Calculated properties

HSE run on B11 TiCu, [110], [001] shear strain component = +1.5% finished: theoretical electronic band gap = 0.00 eV
r²SCAN run on AuZn5 [F-43m, No. 216] (remark: doubtful) finished: extinction coefficient k at 589 nm = 6.081
GGA-PBEsol run on Mo3Co2NiSi3 [P3m1] finished: min. optical phonon freq. at Γ (imag. as negative) = 60.13 cm⁻¹
GGA-PBEsol run on RbSeO2F [P21/m], -1.6% biaxial strain in the (001) plane finished: average volume per atom = 19.5 Å3/atom
r²SCAN run on Ba2Mo2CO5 [P4/mmm] finished: average volume per atom = 13.4 Å3/atom
GGA-PBEsol run on Tl4SeS [R-3m, No. 166] finished: ΔE_f = -0.30 eV per atom
vdW-DF2 run on Zr2Ag [I4/mmm, No. 139] finished: average volume per atom = 22.7 Å3/atom [experiment: volume 21.08 Å³/atom (diffraction)]
rVV10 run on C2N2S [Cmce, No. 64] finished: m_e* = 1.50 m0
GGA-PBEsol run on 3R-CuCNS, ε_[11-20] = -1.6%, uniaxial (remark: doubtful) finished: m_e* = 1.39 m0
rSCAN run on SrRu2GeAs [Fmm2, No. 42], Fmm2 configuration finished: mean density of states in a window of roughly ±0.4 eV centred on E_F = 0.451 states/eV per atom
DSH run on Sr3Ca3SeTeS4 [C2] finished: theoretical electronic band gap = 3.47 eV
TASK run on MnPd5P [P4/mmm, No. 123] finished: magnetic moment per atom = 0.67 μB per atom [experiment: saturation moment per atom 0.5714 μB (anti-CeCoIn5-type tetragonal, powder, 2 K, isothermal magnetization)]
r²SCAN run on Sr2Zn4Ga3Sn [P-4m2], at 4 GPa finished: relative volume change = -6.195 %
HSE run on Ag7Co3 [C2/m, No. 12] (remark: doubtful: it includes the strain energy of another functional's geometry) finished: ΔE_f = 0.05 eV per atom
GGA-PBEsol run on Ti3Cu4 [I4/mmm, No. 139] finished: average volume per atom = 13.5 Å3/atom [experiment: volume 13.86 Å³/atom (diffraction)]
r²SCAN run on simple cubic BaBiO3 finished: Poisson's ratio (Hill) = 0.274, aggregate compressional wave velocity V_P = 5.156 km s⁻¹, aggregate shear-wave velocity V_S = 2.875 km s⁻¹, elastic-constant Debye temperature T_D = 372.9 K